1. CuGa2PS2 (I-4m2), +1.5% uniaxial strain along [001]: MACE-MPA-0 (machine-learned potential) energy relative to the unstrained cell 0.661 meV/atom, uniaxial stress, positive in tension 0.718 GPa
2. PdTeO₃ (P2₁/m): evGW0@PBEsol theoretical smallest direct gap 1.938 eV, median energy of the optical transitions 6.479 eV
3. AgP₃O₈ (C2/m): HSE onset of strong absorption (10 per μm) 7.739 eV, reflectance at 589 nm 5.019 %, refractive index at 589 nm 1.577, extinction coefficient at 589 nm 0.000, refractive index at 193 nm 1.754, extinction coefficient at 193 nm 0.039
4. MgAt₂ (P-3m1): DD-RSH-CAM theoretical smallest direct gap 3.821 eV
5. SiSe2 (P-3m1), +0.75% biaxial strain in the (0001) plane: PBEsol+D3(BJ) mean electron effective mass 0.33 electron masses
6. ordered MoSn₀.₅Ge₀.₅ (R3m): r2SCAN+rVV10 density of states within about 0.2 eV of the Fermi level 0.745 states/eV per atom, mean Fermi velocity 3.921 10⁵ m/s
7. BiO2 (C2/c), -3% biaxial strain in the (100) plane: GGA-PBEsol volume 13.6 Å³ per atom [experiment: unstrained BiO2 (C2/c): volume = 13.98 Å³/atom (diffraction)]
8. ordered GaP₀.₂As₀.₈ (Imm2), +3% (001) biaxial strain: r²SCAN lattice constant a 4.098 Å, lattice constant b 20.48 Å, lattice constant c 5.470 Å, density 4.915 g/cm³, mean distance to the nearest neighbour 2.444 Å, shortest distance from P to its first shell of neighbours 2.393 Å
9. CuCo₂Zr₃ (P4/mmm), +1% (001) biaxial strain, out-of-plane dimension fixed: r²SCAN theoretical band gap 0.00 eV
10. C₃IN (P2₁/m), at 3 GPa: rev-vdW-DF2 mean electron effective mass 0.62 electron masses
11. InTa₄C₂As (P-6m2): MS-B86bl formation energy -0.49 eV per atom
12. ReKBr₆ (R-3): PET-OMat-S (machine-learned potential) volume 36.0 Å³ per atom